Within HSE06@PBE, a nanosheet of Ge5SiAsP5 (Cm) (2-layer slab) is found to have a calculated smallest valence-to-conduction band gap at the same k-point of 1.566 eV. Within HSE06, GeSi3 (Cmcm) is found to have a calculated smallest valence-to-conduction band gap at the same k-point of 1.217 eV. The (110) surface of rock-salt CdS (Fm-3m) (17.2 Å film) was studied in HSE06, where its calculated smallest valence-to-conduction band gap at the same k-point equals 0.917 eV. In experiments on bulk CdS (greenockite, P63mc), the band gap is 2.4 eV. The (110) surface plane of thortveitite-type Sc2Si2O7 (10.2 Å thick layer) was studied in PBEsol, where its calculated smallest valence-to-conduction band gap at the same k-point equals 4.315 eV. A nanosheet of Ga6TeSe3S2 (Cm) (2-layer slab) was studied in HSE06@PBE, where its calculated smallest valence-to-conduction band gap at the same k-point equals 2.238 eV. SnGe2SSe2 (P3m1) was studied in r2SCAN+rVV10, where its calculated smallest valence-to-conduction band gap at the same k-point equals 0.233 eV. Within HSE03, TiSiC2 (R3m) is found to have a calculated smallest valence-to-conduction band gap at the same k-point of 2.018 eV. The (100) surface plane of BAlN2 (Pmn21) (7.1 Å thick layer) was studied in PBE0@PBE, where its calculated smallest valence-to-conduction band gap at the same k-point equals 4.834 eV. A (010) film of GaAl2N3 (about 14 Å thick ({110} on the underlying cubic axes), with In for the outermost Al) was studied in HSE06@PBE, where its calculated smallest valence-to-conduction band gap at the same k-point equals 1.273 eV. Within r2SCAN+rVV10, a sheet of Mo2S3Te (P21/m) (1 layer) is found to have a calculated smallest valence-to-conduction band gap at the same k-point of 1.640 eV. La4N2S3 (Pnnm) was studied in HSE03, where its calculated smallest valence-to-conduction band gap at the same k-point equals 2.320 eV. The (11-20) surface plane of CdZnO2 (R3m) (5.0 Å thick layer) was studied in PBEsol, where its calculated smallest valence-to-conduction band gap at the same k-point equals 1.069 eV. NaLuS2 (R-3m) was studied in HSE06@PBE, where its calculated smallest valence-to-conduction band gap at the same k-point equals 4.405 eV. Within HSE03, the (001) surface of SC16 GaAs (Pa-3) (10.6 Å film) is found to have a calculated smallest valence-to-conduction band gap at the same k-point of 1.059 eV. When bulk GaAs (F-43m) is measured, the band gap is 1.43 eV (bulk). The (110) surface of TiSnS4 (Imma) (10.0 Å film) was studied in PBEsol, where its calculated smallest valence-to-conduction band gap at the same k-point equals 0.843 eV. wulfenite (PbMoO4) was studied in PBEsol, where its calculated smallest valence-to-conduction band gap at the same k-point equals 2.691 eV. Within vdW-DF-cx, a nanosheet of W2MoS3Se3 (Cm) (1 layer thick) is found to have a calculated smallest valence-to-conduction band gap at the same k-point of 1.762 eV. A nanosheet of WMoTe4 (C2/m) (1 layer thick) was studied in HSE06@PBE, where its calculated smallest valence-to-conduction band gap at the same k-point equals 1.675 eV. The (11-20) surface plane of CdZnS2 (R3m) (8.0 Å thick layer) was studied in HSE06@PBE, where its calculated smallest valence-to-conduction band gap at the same k-point equals 2.917 eV. Sn2S3Se (Pm) was studied in HSE06, where its calculated smallest valence-to-conduction band gap at the same k-point equals 1.519 eV. Within HSE06@PBE, the (100) surface plane of HfO2 (P42/nmc) (10.8 Å thick layer) is found to have a calculated smallest valence-to-conduction band gap at the same k-point of 5.647 eV. Measurements on bulk HfO2 (phase not stated) find a smallest direct gap of 5.9 eV. Within HSE06@PBE, the (11-20) surface of Ga2AlP3 (P3m1) (5.8 Å film) is found to have a calculated smallest valence-to-conduction band gap at the same k-point of 1.405 eV. Within r2SCAN, the (100) surface of Cu2CdTiS4 (I-42m) (10.9 Å film) is found to have a calculated smallest valence-to-conduction band gap at the same k-point of 1.044 eV. A nanosheet of hexagonal GaTe (P63/mmc) (1 layer thick) was studied in LDA, where its calculated smallest valence-to-conduction band gap at the same k-point equals 1.911 eV. Experimentally, GaTe (P63/mmc) has a smallest direct gap of 1.45 eV (film, optical transmission).